HSE06 hybrid DFT predicts that NaSrCaSi₄O₁₀F [P1̄] has a calculated min. direct gap of 6.72 eV.
HSE06 hybrid DFT gives Na₂CdSnS₄ [I4̄] a calculated min. direct gap of 2.97 eV and a calculated band gap with SOC of 2.97 eV.
r2SCAN+U gives Bi₂MgMnO₆ [P2₁/c] a calculated min. direct gap of 1.94 eV.
HSE06 hybrid DFT gives La₂Bi₂Ti₃O₁₂ [Aea2] a calculated min. direct gap of 3.55 eV and a calculated band gap with SOC of 3.50 eV.
HSE06 hybrid DFT gives Ba3Ca3Mo2N8 [P212121] a calculated min. direct gap of 3.30 eV.
HSE06 hybrid DFT gives Sc₂InSe₄ [C2/m] a calculated min. direct gap of 2.16 eV and a calculated band gap with SOC of 1.93 eV.
HSE06 hybrid DFT gives TaNbO5 [Pnma] a calculated min. direct gap of 3.95 eV and a calculated band gap with SOC of 3.93 eV.
As measured, GaAlO3 (alloy, R-3c) has a band gap of 6.45 eV (film, XPS energy-loss onset). HSE06 hybrid DFT predicts that monoclinic GaAlO₃ [C2/m] has a calculated min. direct gap of 5.26 eV.
HSE06 hybrid DFT gives Ba3RuO7 [P4/mbm] a calculated min. direct gap of 0.50 eV.
HSE06 hybrid DFT predicts that zirconium nitride fluoride (ZrNF) [P2₁/c] has a calculated min. direct gap of 3.75 eV and a calculated band gap with SOC of 3.29 eV.
HSE06 hybrid DFT gives In2SnSe4 [C2/m] a calculated min. direct gap of 0.83 eV and a calculated band gap with SOC of 0.12 eV.
HSE06 hybrid DFT predicts that K₂Th₂Se₅ [Cmcm] has a calculated min. direct gap of 2.84 eV and a calculated band gap with SOC of 2.75 eV.
As measured, Ta2PdS6 (C2/m) has a band gap of 0.82 eV (nanostructure, 3 layers). HSE06 hybrid DFT predicts that Ta₂PdS₆ [C2/m] has a calculated min. direct gap of 0.66 eV and a calculated band gap with SOC of 0.31 eV.
HSE06+D3 gives CsTaSBr₄ [C2] a calculated min. direct gap of 3.21 eV, a calculated band gap with SOC of 2.97 eV, a theoretical density of 5.07 g/cc and an energy above the convex hull of competing phases of 44 meV per atom.
HSE06 hybrid DFT gives Ge₂Te₃ [P3̄] a calculated min. direct gap of 1.68 eV.
r2SCAN+rVV10 predicts that Al₂IrO₆ [P321] has a calculated min. direct gap of 0.70 eV.
HSE06 hybrid DFT predicts that Cd₃ClF₅ [P2/m] has a calculated min. direct gap of 4.35 eV.
HSE06+D3 gives RuIn₃ [P4₂/mnm] a calculated min. direct gap of 1.09 eV, a calculated band gap with SOC of 0.45 eV, a theoretical density of 8.66 g/cc and an energy above the convex hull of competing phases of -222 meV per atom.
HSE06 hybrid DFT gives potassium plumbate (K₂PbO₃) [Cmc2₁] a calculated min. direct gap of 2.75 eV.
HSE06 hybrid DFT gives Na2Mo2O5(SeO3)2 [C2/c] a calculated min. direct gap of 4.04 eV, a calculated band gap with SOC of 4.00 eV, a theoretical density of 4.07 g/cc and an energy above the convex hull of competing phases of -18 meV per atom.
HSE06 hybrid DFT gives GaAlTe2Se [Cc] a calculated min. direct gap of 1.91 eV and a theoretical density of 4.81 g/cc.
HSE06 hybrid DFT gives La2Ti2SiO9 [C2/m] a calculated min. direct gap of 4.27 eV and a calculated band gap with SOC of 4.25 eV.
HSE06 hybrid DFT predicts that SnGeS₄ [I4̄] has a calculated min. direct gap of 3.23 eV and a calculated band gap with SOC of 3.22 eV.
HSE06 hybrid DFT predicts that rubidium trimolybdate (Rb₂Mo₃O₁₀) [C2/c] has a calculated min. direct gap of 5.13 eV, a calculated band gap with SOC of 5.06 eV, a theoretical density of 3.73 g/cc and an energy above the convex hull of competing phases of -19 meV per atom.
HSE06 hybrid DFT gives Cd₂GeAs₄ [Pnma] a calculated min. direct gap of 0.92 eV.
HSE06 hybrid DFT predicts that CdGaSbTe [R3m] has a calculated min. direct gap of 0.60 eV.
In the lab, Sr2NiWO6 (I4/m) shows a band gap of 3.17 eV (powder, diffuse reflectance). r2SCAN+U+rVV10 predicts that Sr2NiWO6 [I4/m] has a calculated min. direct gap of 3.48 eV.
HSE06 hybrid DFT gives β-zirconium oxide phosphate a calculated min. direct gap of 6.16 eV.
Experimentally, SrTiO3 (Pm-3m) has a smallest direct gap of 3.75 eV (cubic perovskite). HSE06 hybrid DFT gives cubic STO [Pm3̄m] a calculated min. direct gap of 3.78 eV.
HSE06 hybrid DFT gives Ca₃MoO₆ [R3̄] a calculated min. direct gap of 4.02 eV.
HSE06 hybrid DFT gives PrZnSbO [P4/nmm] (remark: 4f levels left out) a calculated min. direct gap of 0.75 eV.
HSE06 hybrid DFT gives AgC₃ON₃ [Pbca] a calculated min. direct gap of 3.02 eV and a calculated band gap with SOC of 2.99 eV.